First-principles data

## CsNa<sub>2</sub>BP<sub>2</sub> [I4/mmm, no. 139]
r²SCAN results
magnetic moment: 0.00 μB/atom

## Gd3AuO4F2 [P-1]
r²SCAN results
magnetic moment: 0.00 μB/atom

## RbBO2 [Cmc21]
r²SCAN+rVV10 results
magnetic moment: 0.00 μB/atom

## hexagonal BaNa$_{12}$K$_{4}$ [P$\bar{6}$m2]
r²SCAN results
magnetic moment: 0.00 μB/atom

## orthorhombic Mn$_{3}$O$_{4}$ [Pbam]
r²SCAN results
magnetic moment: 0.00 μB/atom
experiment: Mn3O4 (spinel): saturation moment per atom = 0.264 μB (4 K)

## Cs3RbPdI2 [R-3m]
GGA-PBE results
magnetic moment: 0.00 μB/atom

## WBO4 [I41/amd]
r²SCANh results
magnetic moment: 0.00 μB/atom

## Zr2Mn3Fe [C2]
r²SCAN results
magnetic moment: 0.00 μB/atom

## CaHo5IO12 [P1]
GGA-PBE results
remark: 4f moments left out
magnetic moment: 0.00 μB/atom

## monoclinic Fe$_{3}$La$_{4}$O$_{12}$ [C2]
r²SCAN+U results
magnetic moment: 0.53 μB/atom

## TlF [P213]
optB86b-vdW results
magnetic moment: 0.00 μB/atom

## SiHIF2 [P-1]
r²SCAN+D4 results
magnetic moment: 0.00 μB/atom

## tetragonal Al$_{2}$GaOs [P4$_{2}$/mnm]
GGA-PBE results
magnetic moment: 0.00 μB/atom

## tetragonal InW$_{9}$ [P4/mmm]
r²SCAN results
magnetic moment: 0.00 μB/atom

## monoclinic RhMgLiCl$_{6}$ [P2/c]
r²SCAN results
magnetic moment: 0.00 μB/atom

## trigonal PuTh$_{2}$O$_{6}$ [P$\bar{3}$m1]
r²SCAN results
magnetic moment: 0.00 μB/atom

## rhombohedral RbC$_{3}$F [R$\bar{3}$m]
r²SCAN+rVV10 results
magnetic moment: 0.00 μB/atom

## cubic IrInF$_{6}$ [Fm$\bar{3}$m]
r²SCAN results
magnetic moment: 0.00 μB/atom

## triclinic Ni$_{3}$Zn$_{2}$F$_{15}$ [P1]
r²SCAN+U results
remark: the magnetic order is undecided
magnetic moment: 0.05 μB/atom

## monoclinic CuY$_{2}$Ge$_{2}$ [C2/m]
r²SCAN results
remark: the magnetic order is undecided
magnetic moment: 0.12 μB/atom

## trigonal CaSiBH [P3m1]
GGA-PBE results
magnetic moment: 0.00 μB/atom

## monoclinic Zr$_{2}$SrLiF$_{11}$ [C2/m]
r²SCAN results
magnetic moment: 0.00 μB/atom

## monoclinic Cu$_{2}$O$_{4}$Se [C2/m]
r²SCAN results
magnetic moment: 0.00 μB/atom
experiment: Cu2O4Se (P213): net moment = 0.143 μB/atom (at 2 K, by SQUID magnetometry, on a single crystal)

## hexagonal Cd$_{2}$RbCsI$_{6}$ [P6$_{3}$/mmc]
r²SCAN+rVV10 results
magnetic moment: 0.00 μB/atom